Computed values

H3NaO6Se2 (P2_1/c) by revPBE (remark: it relaxed far from the starting structure) => heat of formation -0.92 eV per atom; vs experimental value: formation enthalpy = -1316.6 kJ/mol, or -1.1372 eV/atom (single crystal, 298.15 K, solution/reaction calorimetry)
Bi4Si3O12 (I-43d) by PBE+D3 => heat of formation -2.06 eV per atom
cubic Mg2Sn by DFT-LDA => heat of formation -0.24 eV per atom; vs experimental value: formation enthalpy = -76.57 kJ/mol, or -0.2645 eV/atom
NiSc (Pm-3m) by revPBE+D3 => heat of formation -0.54 eV per atom; vs experimental value: formation enthalpy = -89.3 kJ/mol, or -0.463 eV per atom (give or take 0.024, by direct synthesis calorimetry)
CsYCdSe3 (Cmcm) by HSE => heat of formation -1.55 eV per atom
Ge3La5 (P6_3/mcm) by optB88-vdW => heat of formation -0.72 eV per atom
Mn2ZnAs2 (P-3m1) by r²SCAN => heat of formation -0.31 eV per atom
Bi2Cl3Cs3I6 (P-3m1) by PBE+D3 => heat of formation -1.19 eV per atom